crystal & symmetry & system & method & remark & highest Γ-point phonon frequency [cm-1] & experimental value \\
\hline
MgIn2S4 & Fd-3m & - & WC & without LO-TO splitting & 345 & - \\
Sc$_{2}$O$_{2}$Se & I$\bar{4}$m2 & - & SevenNet-0 (machine-learned potential) & without LO-TO splitting & 545 & - \\
KMgBi & P4/nmm & - & r2SCAN meta-GGA & without LO-TO splitting & 253 & - \\
MgZnFe$_{2}$F$_{10}$ & C2 & - & SevenNet-0 (machine-learned potential) & not the ground state; without LO-TO splitting & 588 & - \\
LiCuO2 & C2/m & at 5 GPa & DFT (PBEsol) & without LO-TO splitting & 653 & - \\
iron palladium & Pm$\bar{3}$m & - & SevenNet-0 (machine-learned potential) & not the ground state; without LO-TO splitting & 164 & - \\
BiSbTe$_{3}$ & C2 & - & SevenNet-l3i5 (machine-learned potential) & doubtful: it relaxed to a cell whose proportions differ from the given one's by over 8%; without LO-TO splitting & 140 & BiSbTe3 (alloy, R-3m): highest zone-centre phonon 155.5 cm⁻¹ (Raman) \\
InScN$_{2}$ & P3m1 & - & DFT (PBEsol) & without LO-TO splitting & 561 & - \\
tetragonal strontium carbide & - & - & MACE-MPA-0 (machine-learned potential) & without LO-TO splitting & 1876 & highest zone-centre phonon 1850 cm⁻¹ (powder) \\
Zn3SeTe2 & P3m1 & - & PET-MAD-S 1.6 (machine-learned potential) & without LO-TO splitting & 214 & - \\
BaAlSiH & P3m1 & - & DFT-LDA & without LO-TO splitting & 1243 & - \\
zinc-blende boron phosphide & - & uniaxially strained by +3% along [111] & PBE+D3(BJ) & without LO-TO splitting & 813 & unstrained BP (zinc blende, F-43m): highest zone-centre phonon 794 cm⁻¹ (300 K, Raman scattering) \\